DFT results

Ge₃Sn₃S₂Se₄ (space group P3̄m1); PBEsol; volume per atom: 23 Å^3/atom
SrCaSn (space group Pnma); PET-MAD-S 1.6 (machine-learned potential); volume per atom: 35 Å^3/atom [lab value: volume = 35.12 Å³/atom (diffraction)]
InGa₃P₃As (space group P3m1); PET-OMat-S (machine-learned potential); volume per atom: 23 Å^3/atom
Ba₄GeP (space group P4/mmm); OFR2; volume per atom: 39 Å^3/atom
Zr₃PtCu₂Zn₃ (space group P6̄2m); PBEsol; volume per atom: 16 Å^3/atom
ordered Sn₀.₂₅Si₀.₂₅Ge₀.₅ (space group P3m1), at a pressure of 4.5 GPa; PBEsol; volume per atom: 23 Å^3/atom
In₂Ga₂AlAs₅ (space group I4̄m2), (001) biaxial strain, ε = -1.6%; PET-OMat-S (machine-learned potential); volume per atom: 26 Å^3/atom
Sr2SiO4 (space group P21/m); r2SCAN; volume per atom: 15 Å^3/atom
CeCoGe3 (space group Fmm2); HSE06; volume per atom: 17 Å^3/atom [lab value: CeCoGe3 (I4mm): volume = 18.34 Å³/atom (diffraction)]
In₃Ga₂AsSb₄ (space group R3m); PBEsol; volume per atom: 31 Å^3/atom
In2SbBi (space group P-4m2); PBEsol; volume per atom: 36 Å^3/atom
HfSe₃ (hafnium triselenide) (space group P2₁/m); r²SCAN+D3(BJ); volume per atom: 24 Å^3/atom
MgScGaS4 (space group Imma); PBEsol; volume per atom: 20 Å^3/atom
epsilon-Cu₃Sn (space group Pmmn); SevenNet-l3i5 (machine-learned potential); volume per atom: 14 Å^3/atom [lab value: volume = 14.05 Å³/atom (diffraction)]
InGa₃P₂As₂ (space group Cm); PBEsol; volume per atom: 23 Å^3/atom
tetragonal manganese mononitride, (001) biaxial strain, ε = +0.8%; HSE06; volume per atom: 10 Å^3/atom